Compound & Symmetry & Case & Method & Remark & Result & experiment \\
\hline
CuAgS4O10 & P-1 & - & HISS & - & calculated band gap 0.32 eV & - \\
RbCa$_2$Cl$_5$ (rubidium calcium chloride) & Immm, no. 71 & at 3 GPa & r²SCAN & - & lowest optical phonon at the zone centre (negative if imaginary) 67.50 cm⁻¹; mean electronic relative permittivity 2.888; long-wavelength refractive index (mean over directions) 1.699 & - \\
In7P2As2Sb3 & I-4m2 & - & GGA-PBEsol & - & elastic constant C44 31.03 GPa; Poisson's ratio (Hill average) 0.299; Vickers hardness (empirical estimate) 3.633 GPa; longitudinal speed of sound in a polycrystal 3.917 km/s; transverse speed of sound in a polycrystal 2.098 km/s; elastic Debye temperature 224.6 K & - \\
Ag-Sc-Sn compound Ag$_2$ScSn & P4/mmm, no. 123 & - & SOGGA & - & bulk modulus 97 GPa & - \\
MgYPt2 & Fm-3m & - & r²SCAN & - & calculated band gap 0.00 eV & - \\
ordered In$_{0.5}$Al$_{0.25}$Ga$_{0.25}$Te & P1, no. 1 & - & r²SCAN & without LO-TO splitting & top optical phonon 318 cm⁻¹ & - \\
K$_2$ZrRuO$_6$ (potassium zirconium ruthenium oxide) & Amm2, no. 38 & - & revTPSS & doubtful: it includes the strain energy of another functional's geometry & energy of formation -1.79 eV per atom & - \\
CsSbS$_2$ & R3m, no. 160 & - & r²SCAN & - & mean electron mass 0.25 electron masses & - \\
LaBiV$_2$O$_8$ (lanthanum bismuth vanadium oxide) & I$\bar{4}$m2, no. 119 & - & GGA-PBEsol & - & volume 14.6 Å³ per atom & - \\
Ca-Au-Ag compound Ca$_2$AuAg & P4/mmm, no. 123 & - & HSE12s & - & density of states within about 0.2 eV of the Fermi level 0.621 states/eV per atom; mean Fermi velocity 6.725 10⁵ m/s & - \\
ordered CuAlSe$_{0.5}$S$_{0.5}$Te & C2, no. 5 & - & r²SCAN & - & hole mass (harmonic mean over directions) 0.400 m_e; highest zone-centre vibration of the computed cell 382.5 cm⁻¹; energy of mixing from CuAlSTe and CuAlSeTe in the I212121 structure -1.552 meV/atom & - \\
ordered Ga$_{0.4}$Sc$_{0.4}$Al$_{0.2}$N & R3m, no. 160 & at 3 GPa & LDA & - & calculated smallest direct gap 1.275 eV & - \\
Heusler NbNi$_2$Ga & - & - & HSEsol & - & density of states within about 0.2 eV of the Fermi level 0.365 states/eV per atom; mean Fermi velocity 4.930 10⁵ m/s & - \\
Y-Au-Li compound YAuLi & Cm, no. 8 & - & r2SCAN+SOC & - & density of states within about 0.4 eV of the Fermi level 0.671 states/eV per atom & - \\
Mg$_2$BN$_2$Cl & C2/c, no. 15 & - & HSE & - & calculated band gap 4.75 eV & - \\
YCu6Sb & P4/mmm & - & HSE & - & density of states within about 0.2 eV of the Fermi level 0.360 states/eV per atom & - \\
Nb-Pt-Al compound NbPtAl$_2$ & P4/mmm, no. 123 & -0.75% uniaxial strain along [001] & GGA-PBEsol & - & lowest optical phonon at the zone centre (negative if imaginary) 90.43 cm⁻¹ & - \\
Au$_3$NbSeS$_2$Te & Cm, no. 8 & - & PBEsol+DMFT & - & largest lasting moment of a d shell in the paramagnet 0.000 μB; largest instantaneous moment of a d shell 1.688 μB & - \\
As$_2$O$_2$Se & I4/mmm, no. 139 & - & SCAN & - & density of states within about 0.2 eV of the Fermi level 0.037 states/eV per atom & - \\
TiSi$_6$C$_7$ & R3m, no. 160 & - & HSE & - & calculated band gap 1.57 eV & - \\
Ti-In compound TiIn$_6$ & Fm$\bar{3}$m, no. 225 & - & LDA & - & volume 22.9 Å³ per atom & - \\
ordered Hg$_{0.5}$Zn$_{0.5}$S$_{0.5}$Se$_{0.5}$ & R3m, no. 160 & - & r2SCANh & - & calculated band gap 0.68 eV & - \\
Hf$_2$SnS$_2$Se$_4$ & P3m1, no. 156 & -1% uniaxial strain along [11-20] & rVV10 & - & lowest optical phonon at the zone centre (negative if imaginary) 17.48 cm⁻¹ & - \\
TiRhCu & C2/c & - & MACE-MPA-0 (machine-learned potential) & - & shear modulus (Hill average) 43.31 GPa; Young's modulus (Hill average) 119.8 GPa; Poisson's ratio (Hill average) 0.384; longitudinal speed of sound in a polycrystal 5.226 km/s; transverse speed of sound in a polycrystal 2.271 km/s; elastic Debye temperature 315.9 K & - \\
bismuth oxyselenide & I4/mmm, no. 139 & +1% uniaxial strain along [100] & r2SCAN+D3(BJ) & - & volume 18.4 Å³ per atom & unstrained Bi2O2Se (I4/mmm): volume 18.49 Å³/atom (diffraction) \\
K$_2$MgZrS$_4$ (potassium magnesium zirconium sulfide) & P2/m, no. 10 & - & vdW-DF3-opt1 & - & energy of formation -1.66 eV per atom & - \\
Sr$_2$ThCu$_2$S$_5$ (strontium thorium copper sulfide) & C2/m, no. 12 & - & HSE & - & calculated band gap 1.91 eV & - \\
BaZrAsPO8 & Cm & -0.8% biaxial strain in the (001) plane & r²SCAN & - & lattice constant a 8.511 Å; lattice constant b 5.421 Å; lattice constant c 7.999 Å; density 4.170 g/cm³; mean distance to the nearest neighbour 1.737 Å; shortest distance from Zr to its first shell of neighbours 2.032 Å & - \\
Y2Rh3Zn & R-3m & - & PET-MAD-S 1.6 (machine-learned potential) & - & lowest optical phonon at the zone centre (negative if imaginary) 73.90 cm⁻¹ & - \\
CsAu$_2$Cl$_2$I & P2$_1$/m, no. 11 & - & HSE & - & mean electron mass 0.52 electron masses & - \\
Ca$_2$PtAuP$_2$ (calcium platinum gold phosphide) & P$\bar{6}$m2, no. 187 & - & optPBE-vdW & - & lowest optical phonon at the zone centre (negative if imaginary) 53.94 cm⁻¹ & - \\
Co-Fe compound Co$_2$Fe$_3$ & C2/m, no. 12 & +2.4% biaxial strain in the (001) plane & HSE & - & net moment 2.54 μB per atom & - \\